Calculated properties

We ran PBEsol on Ir$_{2}$Si$_{2}$Y in P4/nmm (compare: structure) and found that its band gap calculated with the PBEsol functional is 0.00 eV. Measurements on it find a band gap of 0 eV (a metal, no gap).

When Ba$_{2}$Pd$_{2}$Sn in C2/c (compare: structure) is calculated with PBEsol, the band gap calculated with the PBEsol functional is 0.00 eV.

When Pt2In3 in P-3m1 (compare: mixture) is calculated with PBEsol, the band gap calculated with the PBEsol functional is 0.00 eV.

When NaCl-type TeY (compare: structure) is calculated with PBEsol, the band gap calculated with the PBEsol functional is 0.00 eV. As measured, it has a band gap of 0 eV (a metal, no gap).

We ran PBEsol on GePtZr in Pnma (compare: structure) and found that its band gap calculated with the PBEsol functional is 0.00 eV.